As2Ca2Sr (space group P-3m1, trigonal) was studied in DD-r²SCANH, where its calculated energy gap equals 2.53 eV. NaMg4PAs2 (space group P4/mmm) was studied in PET-MAD-S 1.6+D3(BJ) (machine-learned potential) (remark: without LO-TO splitting), where its highest-frequency Γ mode without LO–TO splitting equals 340 cm⁻¹. MgPtRhSc (space group F-43m, cubic) was studied in DFT-r2SCAN, where its volume per atom equals 16.0 Å^3/atom. TiSi2-type Ge2Ti (-1% uniaxial deformation along [001]) was studied in PET-OMAD-S (machine-learned potential), where its volume per atom equals 15.4 Å^3/atom. Measurements on unstrained Ge2Ti (Fddd) find a volume of 15.97 Å³/atom (diffraction). Cu4HfZr (space group F-43m, cubic) was studied in DFT-HSE06, where its calculated energy gap equals 0.00 eV. Ga2IBr (space group C2/m) was studied in r²SCAN+D3(BJ) (remark: doubtful), where its electron effective mass m* equals 0.17 m₀. Within r²SCAN+D3(BJ)-ATM, Na2Li2SrP2 (space group R-3m) is found to have a calculated energy gap of 1.52 eV. Within DFT (LDA), GaLi2Mg (space group Fm-3m, cubic) (remark: without LO-TO splitting) is found to have a highest-frequency Γ mode without LO–TO splitting of 374 cm⁻¹. Mo4V (space group R-3m, rhombohedral) was studied in DFT-HSE06 (remark: without LO-TO splitting), where its highest-frequency Γ mode without LO–TO splitting equals 288 cm⁻¹. MgHg3S2Te2 (space group Pm) (-0.8% biaxial strain in the (001) plane) was studied in DFT-PBEsol, where its lowest Γ-point phonon frequency excluding acoustic modes (imaginary reported as negative) equals 13.36 cm⁻¹. MgAu2Sn (space group P4/mmm) was studied in PET-OMAD-S (machine-learned potential), where its volume per atom equals 19.0 Å^3/atom. Within mBJ, Ca6FNPbSn (space group F-43m, cubic) is found to have a directional harmonic mean hole mass ⟨1/m_h*⟩⁻¹ of 0.113 m₀. Within PET-MAD-S 1.6+D3(BJ) (machine-learned potential), AlSb (space group F-43m) is found to have a volume per atom of 29.1 Å^3/atom. As measured, it has a volume of 28.86 Å³/atom (diffraction). Within DFT-r2SCAN, Cu3P2Y (space group P-3m1, trigonal) is found to have a volume per atom of 14.9 Å^3/atom. Hg6MgTe7 (space group R3m, rhombohedral) (+0.8% uniaxial deformation along [0001]) was studied in DFT-r2SCAN, where its lowest Γ-point phonon frequency excluding acoustic modes (imaginary reported as negative) equals 13.11 cm⁻¹. Within rVV10, MnPtS4 (space group P-1, triclinic) is found to have a theoretical density of 5.568 g/cm3, an average distance from each atom to its closest neighbor of 2.380 Å, a length of lattice vector a of 3.514 Å, a lattice parameter b of 6.059 Å, a cell parameter along the c axis of 6.336 Å and an average nearest-neighbor distance at the 3-coordinate S site of 2.401 Å. Within DFT-PBEsol, Al2RhRu (space group Fm-3m, cubic) (using the RuNiAl2 cell parameters) is found to have a density of states within about 0.2 eV of the Fermi energy of 0.278 states/eV per atom, a mean carrier speed at the Fermi energy of 8.297 10⁵ m/s, a direction-averaged Drude plasma frequency of 6.569 eV and a directionally averaged resistivity–mean free path product of 10.48 10⁻¹⁶ Ω m². Within DFT-HSE06, AlCe3N (space group Pm-3m, cubic) is found to have a density of states within about 0.2 eV of the Fermi energy of 0.350 states/eV per atom, a spin polarisation near the Fermi level of 1.91 % and a max. atomic spin moment m_s of 0.954 μ_B. Within DFT-r2SCAN, Mg5Se2Te3 (space group I-4m2, tetragonal) (using the Mg5S2Te3 cell parameters) is found to have an average distance from each atom to its closest neighbor of 2.640 Å and an average nearest-neighbor distance at the 4-coordinate Se site of 2.555 Å. Within DFT-PBEsol, AsBaMg2Sb3Sr3 (space group Cm, monoclinic) is found to have an electron effective mass m* of 0.33 m₀. Al4NiPtRh2 (space group R-3m, rhombohedral) was studied in DFT (LDA), where its density of states within about 0.2 eV of the Fermi energy equals 0.574 states/eV per atom. Within DFT-PBEsol, BaTa2O6 (space group P-31m) is found to have a volume per atom of 15.4 Å^3/atom. Within DFT-r2SCAN, CuPt-ordered InAlP2 (space group R3m) (at 3 GPa) is found to have a volume per atom of 22.2 Å^3/atom. Within DFT-r2SCAN, SnPb4SeTe4 (space group C2/m) is found to have a highest zone-center phonon frequency of the computed cell of 114.9 cm⁻¹ and an enthalpy of mixing ΔH_mix from the C2/m end members Pb5SeTe4 and Sn5SeTe4 of -0.821 meV/atom. Within DFT-PBEsol, rock-salt CdO (-2.4% uniaxial deformation along [001]) (remark: without LO-TO splitting) is found to have a highest-frequency Γ mode without LO–TO splitting of 321 cm⁻¹. As measured, unstrained CdO (rocksalt, Fm-3m) has a highest zone-centre phonon of 262 cm⁻¹ (infrared measurements). IrRh3 (space group I4/mmm, tetragonal) was studied in DFT-r2SCAN, where its volume per atom equals 13.8 Å^3/atom. Within DFT-HSE06, Au2AgCuIn2 (space group P-4m2) is found to have a ΔE_f of -0.05 eV/atom. Within DFT-PBEsol, ZnCuP (space group P-62m) is found to have a ΔE_f of -0.02 eV/atom. Within DFT-r2SCAN, Ba2Bi4Mg2Sr (space group C2/m, monoclinic) is found to have a ΔE_f of -0.92 eV/atom. Within DFT (LDA), AsIr2SbSe2 (space group P2_1, monoclinic) is found to have a calculated minimum vertical band gap of 1.372 eV. Within DFT-r2SCAN, CaIrO3-type GeMgO3 (+0.75% uniaxial deformation along [010]) (remark: without LO-TO splitting) is found to have a highest-frequency Γ mode without LO–TO splitting of 753 cm⁻¹. In experiments on unstrained GeMgO3 (R-3), the highest zone-centre phonon is 722 cm⁻¹ (powder, Raman and infrared spectroscopy). Within rev-vdW-DF2, In2Mg2O5 (space group R3m, rhombohedral) (remark: doubtful) is found to have a directional harmonic mean hole mass ⟨1/m_h*⟩⁻¹ of 2.481 m₀.